Computed values

## tetragonal Ga2AlPAs2 [I-4m2], (001) in-plane biaxial strain of +1%
GW (G0W0 from PBEsol) results
calculated min. direct gap: 1.701 eV

## trigonal HfCrN2 [P-3m1], keeping the HfMoN2 lattice
DFT (PBEsol) results
magnetic moment per atom: 0.54 Bohr magnetons per atom

## tetragonal CoNiSi4 [P4/mmm], +2% strain applied along the [001] axis
DFT (PBE) results
volume per atom: 13.1 Å³ per atom

## hexagonal Mn3IrAl3Sn [P-6m2]
MACE-MPA-0 (machine-learned potential) results
ΔEf: -0.11 eV/atom

## GeS2, 2D form, uniaxially strained in-plane by +3%, normal to a shortest lattice vector
vdW-DF-cx results
energy difference ΔE with respect to the unstrained lattice: 8.160 meV/atom
uniaxial stress (tension positive): 2.051 N/m

## cubic FeCo [Pm-3m], keeping the BeCo lattice
MACE-MPA-0 (machine-learned potential) results
bulk modulus: 400 GPa
experiment: unstrained FeCo (alloy, Im-3m): bulk modulus 188 GPa (300 K, from dynamic elastic moduli)

## orthorhombic Hf3NbO8 [Amm2], -3% strain applied along the [010] axis
WC results
energy difference ΔE with respect to the unstrained lattice: 7.543 meV/atom
tension-positive uniaxial stress: -7.620 GPa

## monoclinic GaIn3N4 [Pm], (001) in-plane biaxial strain of +2%
DFT (PBE) results
calculated energy gap: 0.00 eV

## ScHfN2F [P-6m2]
DFT (PBE) results
ρ: 6.711 g/cm3
mean nearest-neighbor separation: 2.086 Å
lattice parameter a: 3.423 Å
c-axis length: 6.595 Å
mean Sc-site bond distance (CN = 5): 2.017 Å

## BaTiO3 [Amm2], +3% biaxial strain in the (001) plane
DFT-LDA results
energy difference ΔE with respect to the unstrained lattice: 23.88 meV/atom
average in-plane stress (tensile positive): 9.992 GPa

## cubic K2TaBiO6 [Fm-3m]
MACE-MPA-0 (machine-learned potential) results
longitudinal sound speed in the polycrystalline material: 6.008 km/s
polycrystalline transverse sound velocity: 3.632 km/s
Debye temperature from elastic constants: 491.9 K

## orthorhombic In2GaSb2As [Imm2]
PET-OMAD-S (machine-learned potential) results
lowest q = 0 optical phonon frequency ν_opt (minus sign if imaginary): 37.10 cm^-1

## InBNAs [P3m1]
DFT-LDA results
volume per atom: 14.5 Å³ per atom

## trigonal Cs2BaHfS4 [P-3m1]
DFT (r2SCAN) results
DOS within ~0.2 eV of EF: 0.682 states/eV per atom

## tetragonal ScGe2TaO6 [P4/mmm]
DFT (PBE) results
remark: doubtful: it includes the strain energy of another functional's geometry
ΔEf: -1.98 eV/atom

## 1T-HfS2 [P-3m1]
GW (G0W0 from LDA) results
calculated energy gap: 1.87 eV
experiment: band gap 1.96 eV (indirect)

## trigonal W3ReS2Se6 [P3m1]
GFN1-xTB (tight binding) results
remark: doubtful: it relaxed to a cell whose proportions differ from the given one's by over 8%
bulk modulus: 48 GPa

## Nb2CSi [Pmmn], at 16 GPa
DFT (PBE) results
DOS within ~0.2 eV of EF: 0.566 states/eV per atom

## HgCr2O5 [Cmcm]
DFT (r2SCAN) results
largest on-site spin moment: 1.930 Bohr magnetons

## rhombohedral ScInO3 [R-3c]
DFT (r2SCAN) results
calculated energy gap: 2.41 eV

## PbCP2H5I3 [Amm2]
DFT (r2SCAN) results
ΔEf: -0.07 eV/atom

## GaAs, +2% strain applied along the [111] axis
GFN1-xTB (tight binding) results
energy difference ΔE with respect to the unstrained lattice: 2.677 meV/atom
tension-positive uniaxial stress: 1.787 GPa

## rhombohedral Ga2ScInO6 [R3]
rev-vdW-DF2 results
calculated energy gap: 2.89 eV

## AgGaSeTe [Cc], -2.4% biaxial strain in the (001) plane
DFT (PBEsol) results
first-shell Se bond distance (max.): 2.584 Å
strain component in the direction normal to (001): 3.337 %

## orthorhombic HfNb3Si4 [Pmmn]
DFT (r2SCAN) results
calculated energy gap: 0.00 eV

## tetragonal CaSrSn2O6 [P4/mmm], at a pressure of 1.5 GPa
AM05 results
volume per atom: 13.4 Å³ per atom

## PbCdSe2 [R-3m]
SevenNet-l3i5 (machine-learned potential) results
VRH shear modulus G: 20.94 GPa
aggregate Young's modulus Y (VRH): 56.11 GPa
C11: 83.03 GPa
C12: 45.30 GPa
C13: 45.96 GPa
C33: 84.45 GPa

## tetragonal YSc2InN4 [P4mm]
DFT (PBE) results
bulk modulus: 167 GPa

## orthorhombic YFeCu [Imma]
DFT (PBE) results
lattice parameter a: 5.071 Å
b lattice parameter: 5.166 Å
c-axis length: 7.546 Å
ρ: 7.000 g/cm3
mean nearest-neighbor separation: 2.702 Å
minimum distance from Y to its nearest neighbors: 2.988 Å

## SiGe [Amm2], +1.2% biaxial strain in the (100) plane
PET-MAD-S 1.6 (machine-learned potential) results
energy difference ΔE with respect to the unstrained lattice: 3.332 meV/atom
average in-plane stress (tensile positive): 1.990 GPa

## monoclinic PtAgAu2 [P2/m]
EAM (force field) results
lowest q = 0 optical phonon frequency ν_opt (minus sign if imaginary): 31.85 cm^-1

## orthorhombic VPtIn [Amm2]
DFT (PBE) results
volume per atom: 17.1 Å³ per atom